Computed values

Y2Ge (P31m), arsenic dopant on a germanium site (site 2 of 2), sublattice concentration 1/9 by r2SCAN → length of lattice vector a 7.912 Å, c lattice constant 4.266 Å, ⟨d⟩ from the doped site to its 9 NNs 3.136 Å, change in cell volume per atom -0.230 %
Ti2Pd3 (Cmcm) by PBEsol → length of lattice vector a 14.09 Å, unit cell dimension b 4.687 Å, c lattice constant 4.561 Å, crystallographic density Dx 9.148 g/cm3, ⟨dNN⟩ 2.611 Å, closest atom–atom distance 2.590 Å; vs experiment: a = 14.33, b = 4.64, c = 4.61 Å (diffraction, on the paper's own axes)
PtNi2Si3 (R3m) by r2SCAN → length of lattice vector a 3.706 Å, c lattice constant 20.54 Å, crystallographic density Dx 8.090 g/cm3, ⟨dNN⟩ 2.319 Å, closest atom–atom distance 2.236 Å
Y2SbTe (R-3m) by r2SCAN → length of lattice vector a 4.377 Å, c lattice constant 21.48 Å